DFT results

Y2Ni4AlGe3 (space group P-4m2) was studied in GGA-PBEsol, where its frequency of the lowest Γ-point optical mode (negative values denote imaginary frequencies) equals 84.94 cm-1. Sr$_2$BiI (space group Imma, no. 74) was studied in SevenNet-0 (machine-learned potential), where its polycrystalline transverse sound velocity equals 1.460 km/s and its Debye temperature from elastic constants equals 143.4 K. Cu2HgSiSe4 (space group I-42m) was studied in r²SCAN, where its K$_0$ equals 67 GPa. YCuPbS$_3$ (space group P2$_1$/m, no. 11) was studied in HSE06, where its E$_f$ equals -1.27 eV per atom. Within r²SCAN+rVV10, Sr$_3$MnFeO$_7$ (space group Cmcm, no. 63) (remark: not the ground state; doubtful: it includes the strain energy of another functional's geometry) is found to have a relative energy E$_{rel}$ (reference: I4mm ordering) of 2.819 meV per atom. Within PET-OMAD-S (machine-learned potential), VNi$_2$Si (space group P2$_1$/m, no. 11) is found to have an average volume per atom of 11.4 Å³/atom. Co$_4$In$_3$Sn$_3$ (space group P2/c, no. 13) was studied in GGA-PBEsol, where its average volume per atom equals 17.1 Å³/atom. Ga3Al5PAs7 (space group Pm) (+1.6% uniaxial strain along [001]) was studied in PET-OMAD-S (machine-learned potential), where its average volume per atom equals 22.7 Å³/atom. Within GGA-PBEsol, In$_5$Ga$_2$Sb$_7$ (space group R3m, no. 160) is found to have a Voigt–Reuss–Hill shear modulus of 21.29 GPa, a VRH-averaged elastic modulus E of 55.04 GPa, a C$_{11}$ of 75.59 GPa, a C$_{12}$ of 30.71 GPa, a C$_{13}$ of 26.09 GPa and a C$_{33}$ of 81.44 GPa. Within SevenNet-l3i5 (machine-learned potential), ruthenium diboride (space group Pmmn, no. 59) is found to have an average volume per atom of 9.1 Å³/atom. In experiments on RuB2 (Pmmn), the volume is 8.97 Å³/atom (diffraction). Ru$_3$GaC (space group Pm$\bar{3}$m, no. 221) was studied in AM05, where its DOS near E$_F$ (about ±0.2 eV) equals 1.007 states/eV per atom. SbGa3S4Te2 (space group Cm) was studied in GGA-PBEsol, where its electron effective mass equals 0.79 mₑ. In2W3O12 (space group Pbcn) (-1.5% biaxial strain in the (001) plane) was studied in GGA-PBEsol, where its E$_{strain}$ equals 1.610 meV per atom and its mean in-plane stress σ$_∥$ (positive = tensile) equals -0.914 GPa. Within GGA-PBEsol, MnCo$_7$ (space group Im$\bar{3}$m, no. 229) is found to have a frequency of the lowest Γ-point optical mode (negative values denote imaginary frequencies) of -64.83 cm-1. Within rVV10, MoW3S7Te (space group P3m1) is found to have an average volume per atom of 19.5 Å³/atom. FeSi-type ZrSb was studied in HSE06, where its E$_f$ equals -0.87 eV per atom. Within HSE06, PbV2O6 (space group P-31m) is found to have a theoretical energy band gap of 1.25 eV. Experiment gives PbV2O6 (Pnma) a band gap of 2.6 eV. Ta$_5$Se$_4$ (space group I4/m, no. 87) was studied in r²SCAN, where its K$_0$ equals 142 GPa. Al$_4$GaN$_4$As (space group I$\bar{4}$m2, no. 119) (+3% uniaxial strain along [001], other dimensions held) was studied in r²SCAN, where its DOS near E$_F$ (about ±0.2 eV) equals 0.107 states/eV per atom, its E$_{strain}$ equals 7.698 meV per atom and its tension-positive uniaxial stress equals 6.593 GPa. BN (space group P-6m2) (+3% uniaxial strain along [1-100]) was studied in HSE06, where its theoretical energy band gap equals 5.51 eV. When unstrained BN (P-6m2) is measured, the optical gap is 6.04 eV (deep-UV cryogenic micro-photoluminescence of the exciton). Ba$_2$HfOS$_3$ (space group Immm, no. 71) (-0.5% biaxial strain in the (001) plane) was studied in HSE06, where its average volume per atom equals 23.8 Å³/atom. Cd$_4$Se$_3$Te (space group Cm, no. 8) (+2.4% biaxial strain in the (100) plane) was studied in vdW-DF-cx, where its hole effective mass (harmonic mean over directions) equals 0.169 mₑ, its E$_{strain}$ equals 7.476 meV per atom and its mean in-plane stress σ$_∥$ (positive = tensile) equals 1.668 GPa. Within MACE-MPA-0 (machine-learned potential), Y$_6$NbO$_{12}$ (space group R$\bar{3}$, no. 148) is found to have a K$_0$ of 142 GPa. dry ice (carbon dioxide) was studied in r²SCAN+rVV10, where its E$_f$ equals -1.36 eV per atom.